DFT results

formula; space group; case; method; remark; result; lab value
ScBiNi2O6; C2, #5; -; PBE+U; -; highest spin magnetic moment among all atomic sites 1.770 Bohr magnetons; -
HfVO4; Pmn2_1, #31; -; DFT (LDA); -; highest spin magnetic moment among all atomic sites 0.767 Bohr magnetons; -
Ti2Cl3I3; Pm, #6; +2.25% uniaxial strain parallel to [010]; RPBE; -; highest spin magnetic moment among all atomic sites 0.000 Bohr magnetons; -
tavorite VPO4F; -; -; DFT (r2SCAN); -; highest spin magnetic moment among all atomic sites 1.030 Bohr magnetons; -
SrMnSbF; P4/nmm, #129; -; RPBE; -; highest spin magnetic moment among all atomic sites 3.498 Bohr magnetons; -
FePb2TaO6; Fm-3m, #225; uniaxially strained by -3% along [001], zero transverse strain; DFT (PBE); not the ground state; "highest spin magnetic moment among all atomic sites 3.984 Bohr magnetons; E(ε) − E(0) 10.32 meV per atom; σ_uniaxial (tensile > 0) -8.268 GPa"; unstrained FePb2TaO6 (alloy, R3m): ordered moment 3.08 μB (for Fe, 10 K, neutron powder diffraction)
Co2Ti2O7; Fdd2, #43; -; PBE+U; -; highest spin magnetic moment among all atomic sites 3.050 Bohr magnetons; -
praseodymium sesquioxide; P-3m1, #164; +1% uniaxial strain parallel to [0001]; MS2; -; highest spin magnetic moment among all atomic sites 1.886 Bohr magnetons; -
Sb4CoNi3O12; P-1, #2; -; PBE+U; -; highest spin magnetic moment among all atomic sites 2.680 Bohr magnetons; -
Sr4VCr6O16; Imm2, #44; -; PBE+U; -; highest spin magnetic moment among all atomic sites 2.880 Bohr magnetons; -
Hf2TiVO8; Cm, #8; (100) in-plane biaxial strain of +2%; DFT (PBE); -; highest spin magnetic moment among all atomic sites 1.051 Bohr magnetons; -
MnFeIn4O8; F-43m, #216; (001) in-plane biaxial strain of -1%; DFT (PBEsol); not the ground state; "highest spin magnetic moment among all atomic sites 4.382 Bohr magnetons; E(ε) − E(0) 1.602 meV per atom; mean in-plane stress σ_∥ (positive = tensile) -1.826 GPa"; -
CrPSe4; -; isolated sheet; DFT (PBEsol); -; highest spin magnetic moment among all atomic sites 2.664 Bohr magnetons; -
MnZnSb2O7; C2, #5; -0.8% uniaxial strain parallel to [010]; DFT (PBE); -; "highest spin magnetic moment among all atomic sites 4.418 Bohr magnetons; E(ε) − E(0) 0.153 meV per atom; σ_uniaxial (tensile > 0) -0.267 GPa"; -
BaNiSe2; R-3m; +2% biaxial strain in the (0001) plane, other dimensions held; DFT (PBEsol); -; "highest spin magnetic moment among all atomic sites 1.137 Bohr magnetons; E(ε) − E(0) 7.376 meV per atom; mean in-plane stress σ_∥ (positive = tensile) 2.488 GPa"; -
Sr6Mn3SnO14; Amm2, #38; -; DFT (r2SCAN); -; highest spin magnetic moment among all atomic sites 2.870 Bohr magnetons; -
manganese chloride; C2/m, #12; (001) in-plane biaxial strain of -2%; DFT (PBEsol); -; highest spin magnetic moment among all atomic sites 4.285 Bohr magnetons; -
Li3Mn2Si; Fd-3m; -; DFT (PBE); -; highest spin magnetic moment among all atomic sites 2.810 Bohr magnetons; -
WVO4; P2/c, #13; -; DFT (PBE); doubtful; highest spin magnetic moment among all atomic sites 2.072 Bohr magnetons; -
CsMoH3; Pm-3m, #221; -; DFT (PBEsol); -; highest spin magnetic moment among all atomic sites 2.549 Bohr magnetons; -
Y2CoTiO6; Fm-3m; on the lattice of La2CoTiO6; hybrid DFT (HSE06); doubtful: the run may have ended in a false, metastable or unconverged electronic or spin state; highest spin magnetic moment among all atomic sites 0.883 Bohr magnetons; -
Na8VBi4; Fd-3m; -; DFT (PBE); -; highest spin magnetic moment among all atomic sites 1.550 Bohr magnetons; -
Li2V6TlO12; P-3, #147; -; PBE+U; -; highest spin magnetic moment among all atomic sites 1.510 Bohr magnetons; -
NiPdMn2Co4O8; C2/m, #12; -; DFT (PBE); doubtful; highest spin magnetic moment among all atomic sites 3.600 Bohr magnetons; -